{"formula": "TlNaK₂I₄", "sg": "P2/m, No. 10", "xc": "GGA-PBEsol", "ΔHf [eV per atom]": -1.34}
{"formula": "RuAl2", "sg": "Fm-3m", "xc": "r²SCAN", "remark": "without LO-TO splitting", "maximum zone-center phonon frequency (no LO-TO splitting) [cm-1]": 325}
{"formula": "AlIn₆Sb₇", "sg": "R3m, No. 160", "xc": "r²SCAN", "remark": "without LO-TO splitting", "maximum zone-center phonon frequency (no LO-TO splitting) [cm-1]": 311}
{"formula": "Zn₂C", "sg": "P6₃/mmc, No. 194", "case": "lattice fixed to that of Al₂C", "xc": "r2SCAN+SOC", "calculated band gap Eg [eV]": 0.00}
{"formula": "K2PdS2", "sg": "Cmc21", "xc": "HSE06", "calculated band gap Eg [eV]": 2.30}
{"formula": "SnRuIrTi", "sg": "I4̄m2, No. 119", "xc": "AM05", "ΔHf [eV per atom]": -0.56}
{"formula": "MoZr₂B₆", "sg": "P6/mmm, No. 191", "xc": "GGA-PBEsol", "min. optical phonon freq. at Γ (imag. as negative) [cm-1]": 204.1, "phonon-limited basal-plane resistivity at room temperature [micro-ohm cm]": 25.28, "300 K lattice-scattering resistivity along c [micro-ohm cm]": 24.10, "EPC constant λ": 0.968, "electronic mean free path at room temperature [nm]": 4.091}
{"formula": "ordered In₀.₅Ga₀.₅SbP₂", "sg": "Amm2, No. 38", "xc": "optPBE-vdW", "electronic density of states near the Fermi level (within about 0.4 eV) [states/eV per atom]": 0.290}
{"formula": "ErCsS₂", "sg": "R3̄m, No. 166", "case": "+2.4% (0001) biaxial strain, out-of-plane dimension fixed", "xc": "GGA-PBEsol", "maximum site-projected spin moment [μ_B]": 2.767, "elastic strain energy [meV per atom]": 9.177, "average in-plane stress (σxx + σyy)/2 (tensile > 0) [GPa]": 2.113}
{"formula": "InPS2Se2", "sg": "C2", "xc": "HSE06", "remark": "doubtful: it includes the strain energy of another functional's geometry", "ΔHf [eV per atom]": -0.40}
{"formula": "BaYZnAg3", "sg": "Cc", "xc": "r²SCAN", "average volume per atom [A^3/atom]": 25.1}
{"formula": "SiGe₂", "sg": "P3̄m1, No. 164", "xc": "r²SCAN", "remark": "without LO-TO splitting", "maximum zone-center phonon frequency (no LO-TO splitting) [cm-1]": 471}
{"formula": "SrBi2O6", "sg": "P-31m", "expt.": "volume = 15.77 Å³/atom (diffraction)", "xc": "MACE-MPA-0 (machine-learned potential)", "average volume per atom [A^3/atom]": 16.8}
{"formula": "Al3AsSb2", "sg": "Pmm2", "xc": "PET-OMat-S+D3(BJ) (machine-learned potential)", "ΔHf [eV per atom]": -0.15}
{"formula": "hcp Ru", "xc": "OFR2", "electronic density of states near the Fermi level (within about 0.4 eV) [states/eV per atom]": 0.817}
{"formula": "CoAuNa₂O₄", "sg": "Cm, No. 8", "case": "-0.75% (100) biaxial strain", "xc": "r²SCAN", "highest zone-center phonon frequency of the computed cell [cm-1]": 674.5, "maximum site-projected spin moment [μ_B]": 1.620, "elastic strain energy [meV per atom]": 0.527, "average in-plane stress (σxx + σyy)/2 (tensile > 0) [GPa]": -0.828}